First-principles data

| compound | space group | system | method | result | experiment |
|---|---|---|---|---|---|
| MnAgAs | P4/nmm | - | r²SCAN | ρ_calc 6.84 g/cc; cohesion energy 3.21 eV per atom | - |
| RbLi₂LaF₆ | P4/mmm, no. 123 | - | r2SCAN, of the electrons alone, at long wavelengths | refractive index 1.569; optical birefringence 0.047 | - |
| NaLiZnO₂ | C2/m, no. 12 | - | r²SCAN | formation enthalpy -1.70 eV per atom | - |
| HgBr₂ (mercury(II) bromide) | R-3m, no. 166 | - | r2SCAN+D4 | formation enthalpy -0.53 eV per atom | HgBr2 (Cmc21): formation enthalpy = -40.7 kcal/mol (298 K) |
| beta-NaFeO2-type lithium indium selenide | - | - | r2SCAN+rVV10 | conduction-band density of states effective mass 0.26 m_0; minimum directional electron effective mass 0.24 m_0; m*e along the heaviest axis 0.31 m_0; CB to CB+1 separation ΔE at the CBM k-point 0.78 eV; DOS effective mass md* for holes 1.61 m_0; hole effective mass in the lightest direction 0.92 m_0 | - |
| KBeBr₃ | Immm, no. 71 | - | HSE | theoretical band gap 5.48 eV | - |
| KCuTe₂ | P4/mbm, no. 127 | - | r2SCAN+rVV10 | formation enthalpy -0.51 eV per atom | - |
| ordered ScSeBr₀.₅Cl₀.₅ | Pmm2, no. 25 | - | r²SCAN | CBM effective mass 1.37 m_0 | - |
| Y₃ScS₂Cl₄ | P3m1, no. 156 | - | r2SCAN+rVV10, for the best-conducting or the mean polarisation | lowest plasmon energy (best-conducting or mean polarization) 3.21 eV | - |
| TaRuSi | Pnma | - | r²SCAN | ρ_calc 11.76 g/cc; energy above the lowest-energy combination of other phases -73 meV atom⁻¹; cohesion energy 7.02 eV per atom; N(EF) 0.63 per eV per atom | - |
| LiCa₂BC₂ | P4₂/mnm, no. 136 | - | r²SCAN | theoretical lowest direct bandgap 1.26 eV | - |
| Rb₂LiAlH₆ | Fm-3m, no. 225 | - | the Bethe-Salpeter equation for an X-ray absorption spectrum (on r2SCAN's bands) | Bethe–Salpeter Li 1s photoabsorption cross section at the lowest-energy peak 15.7 Mb | - |
| Ba2As3P4I | P21/m | temperature: 300 | Boltzmann equation in PET-MAD, on a structure that the potential relaxed and DFT didn't | off-diagonal fraction κOD/κL at 300 K (phonon Boltzmann transport, MLFF) 13 %; relative contribution of four-phonon processes to the scattering of heat-carrying modes at 300 K, from the Boltzmann transport equation with a machine-learned potential 14 %; Λ at κ_cum/κL = 0.5 (MLP-based phonon BTE, 300 K) 10.6 nm | - |
| Cs₂CdO₂ | I4/mmm, no. 139 | - | r2SCAN+rVV10 | CBM effective mass 0.76 m_0 | - |
| Li4Al3Si3O12Cl | P-43n | - | r2SCAN+rVV10 | formation enthalpy -2.98 eV per atom | - |
| Ag₂Hg₅Al₄Se₁₂ | P2₁, no. 4 | - | r2SCAN+rVV10 | ρ_calc 6.23 g/cc; energy above the lowest-energy combination of other phases 24 meV atom⁻¹; cohesion energy 3.06 eV per atom | - |
| LiCa3N | Pm-3m | - | r²SCAN | r2SCAN electron-phonon resistivity at 300 K in the lowest-resistivity direction 16.84 uOhm cm; resistivity ratio of the least conductive to the most conductive direction at the r2SCAN level 1; resistivity due to phonon scattering at 77 K, calculated with Ziman's formula 1.72 uOhm cm; phonon-limited (1/ρ)(dρ/dT) at T = 300 K from r2SCAN 0.393 % per K; Drude relaxation time at 300 K (r2SCAN) 19.7 fs; r2SCAN plasma frequency 3.84 eV | - |
| KAgMgTe₂ | I-4m2, no. 119 | - | r2SCAN+rVV10 | magnetization M 0.00 Bohr magnetons per atom | - |
| NaAuF₄ (sodium tetrafluoroaurate) | P4/mbm, no. 127 | - | r²SCAN | formation enthalpy -1.90 eV per atom | - |
| TlAg(CN)₂ | P4/mmm, no. 123 | - | r²SCAN | magnetization M 0.00 Bohr magnetons per atom | - |
| RbCaN | P4/nmm, no. 129 | - | r2SCAN+rVV10 | volume per atom 21.6 Å³/atom | - |
| hexagonal lithium iodate | - | - | r²SCAN | ρ_calc 4.52 g/cc; energy above the lowest-energy combination of other phases -65 meV atom⁻¹; cohesion energy 3.28 eV per atom | density = 4.502 g/cm³ (305 K) |
| GeOsS | Pmn2₁, no. 31 | - | r²SCAN | volume per atom 16.0 Å³/atom | - |
| CaCO₃ (calcium carbonate) | P-1, no. 2 | - | r²SCAN | volume per atom 12.0 Å³/atom | volume = 11.35 Å³/atom (293 K, diffraction) |